DFT results

Within r²SCAN+D3(BJ), C12Cl8N4O2 (No. 12) is found to have a calculated VBM–CBM gap of 1.15 eV.
Within M06-HF, RbInI4O12 (No. 5) (-0.5% biaxial strain in the (001) plane) is found to have a calculated VBM–CBM gap of 11.12 eV.
Within DFT (r2SCAN), Ge5SnSe4Te2 (No. 25) is found to have a calculated VBM–CBM gap of 0.00 eV.
Zn2TeSe (No. 115) was studied in DD-RSH-CAM, where its calculated lowest direct band-gap energy E_dir equals 2.377 eV. In the lab, ZnSe0.5Te0.5 (alloy, F-43m) shows a band gap of 2.12 eV.
Within vdW-DF3-opt2, HfZnGa (No. 194) (remark: doubtful: it includes the strain energy of another functional's geometry) is found to have a formation energy per atom of -0.39 eV atom⁻¹.
Within MACE-MPA-0 (machine-learned potential), InN (No. 136) is found to have an atomic volume of 16.9 Å³ per atom. Experiment gives InN (P63mc) a volume of 15.39 Å³/atom (diffraction).
Pt4Ni3Ga (No. 139) was studied in DFT (LDA), where its magnetic moment per atom equals 0.27 μB/atom.
Within hybrid DFT (HSE06), Sr2BiSbO6 (R-3) is found to have an electron effective mass of 0.44 m0.
Within hybrid DFT (HSE06), SrCaCo4N4 (No. 97) is found to have a calculated VBM–CBM gap of 0.00 eV.
Within rVV10, C7H5NO5 (No. 2) (remark: doubtful: the cell isn't fully relaxed) is found to have a hole effective mass (harmonic mean over directions) of 2.886 m0.
As2Se3 (C2/m) (at 1.5 GPa) was studied in MS-B86bl, where its electron effective mass equals 0.15 m0. In experiments on As2Se3 (phase not stated) at ambient pressure, the electron mass is 0.36 m_e.
Fe7Pd2 (No. 164) was studied in EAM (force field), where its atomic volume equals 12.3 Å³ per atom.